Calculated properties

In experiments on Ti2MgO5 (Cmcm), the linear thermal expansion coefficient is 10.2 10⁻⁶/K (pseudobrookite, 298 to 873 K, in situ neutron powder diffraction).
Task: estimate the r²SCAN, quasi-harmonic to first order result for pseudobrookite-type Ti2MgO5.
Answer: mean linear thermal expansion coefficient at room temperature from r2SCAN 7.2 ×10⁻⁶ K⁻¹, mean α_L (r²SCAN, 300–1000 K) 8.8 ×10⁻⁶ K⁻¹, mode-averaged Grüneisen parameter at room temperature calculated with the r²SCAN functional 1.38 and thermal pressure coefficient αK_T at room temperature calculated with r²SCAN 3.68 MPa/K

Q: What does r²SCAN, quasi-harmonic to first order give for CrB-type YGe?
A: The mean linear thermal expansion coefficient at room temperature from r2SCAN is 11.8 ×10⁻⁶ K⁻¹, the mode-averaged Grüneisen parameter at room temperature calculated with the r²SCAN functional is 1.66, the thermal pressure coefficient αK_T at room temperature calculated with r²SCAN is 2.92 MPa/K, the r2SCAN a-axis CTE at room temperature is 3.2 ×10⁻⁶ K⁻¹, the r2SCAN lattice thermal expansion coefficient (1/b)(db/dT) at room temperature is 13.2 ×10⁻⁶ K⁻¹ and the α_c (300 K, r²SCAN) is 18.9 ×10⁻⁶ K⁻¹.

Q: What does r²SCAN+rVV10, quasi-harmonic to first order give for InNaK2Sb2 (Cmce)?
A: The mean linear thermal expansion coefficient at room temperature from r2SCAN is 23.1 ×10⁻⁶ K⁻¹, the mode-averaged Grüneisen parameter at room temperature calculated with the r²SCAN functional is 1.28 and the thermal pressure coefficient αK_T at room temperature calculated with r²SCAN is 1.54 MPa/K.

Q: What does r²SCAN, quasi-harmonic to first order give for Bi2SrO6 (P-31m)?
A: The mean linear thermal expansion coefficient at room temperature from r2SCAN is 7.1 ×10⁻⁶ K⁻¹, the mean α_L (r²SCAN, 300–1000 K) is 8.2 ×10⁻⁶ K⁻¹, the mode-averaged Grüneisen parameter at room temperature calculated with the r²SCAN functional is 0.74, the thermal pressure coefficient αK_T at room temperature calculated with r²SCAN is 1.52 MPa/K, the r2SCAN a-axis CTE at room temperature is 5.0 ×10⁻⁶ K⁻¹ and the r2SCAN lattice thermal expansion coefficient (1/b)(db/dT) at room temperature is 5.0 ×10⁻⁶ K⁻¹.

Experiment gives GaAgTe2 (I-42d) a linear thermal expansion coefficient of 4.2 10⁻⁶/K.
Task: estimate the r²SCAN, quasi-harmonic to first order result for GaAgTe2 (I-42d).
Answer: mean linear thermal expansion coefficient at room temperature from r2SCAN 9.1 ×10⁻⁶ K⁻¹, mean α_L (r²SCAN, 300–1000 K) 9.4 ×10⁻⁶ K⁻¹, mode-averaged Grüneisen parameter at room temperature calculated with the r²SCAN functional 0.96 and thermal pressure coefficient αK_T at room temperature calculated with r²SCAN 1.25 MPa/K

Q: What does r²SCAN, quasi-harmonic to first order give for CrSmTeO6 (P-31c)?
A: The mean linear thermal expansion coefficient at room temperature from r2SCAN is 3.9 ×10⁻⁶ K⁻¹, the mean α_L (r²SCAN, 300–1000 K) is 5.2 ×10⁻⁶ K⁻¹, the mode-averaged Grüneisen parameter at room temperature calculated with the r²SCAN functional is 0.75 and the thermal pressure coefficient αK_T at room temperature calculated with r²SCAN is 1.78 MPa/K.

Q: What does r²SCAN, quasi-harmonic to first order give for VP2 (C2/m)?
A: The mean linear thermal expansion coefficient at room temperature from r2SCAN is 7.1 ×10⁻⁶ K⁻¹, the mean α_L (r²SCAN, 300–1000 K) is 8.1 ×10⁻⁶ K⁻¹, the mode-averaged Grüneisen parameter at room temperature calculated with the r²SCAN functional is 1.30 and the thermal pressure coefficient αK_T at room temperature calculated with r²SCAN is 3.29 MPa/K.

Q: What does r²SCAN, quasi-harmonic to first order give for monoclinic Nb2Ca2O7?
A: The mean linear thermal expansion coefficient at room temperature from r2SCAN is 10.3 ×10⁻⁶ K⁻¹, the mean α_L (r²SCAN, 300–1000 K) is 11.6 ×10⁻⁶ K⁻¹, the mode-averaged Grüneisen parameter at room temperature calculated with the r²SCAN functional is 1.44 and the thermal pressure coefficient αK_T at room temperature calculated with r²SCAN is 3.61 MPa/K.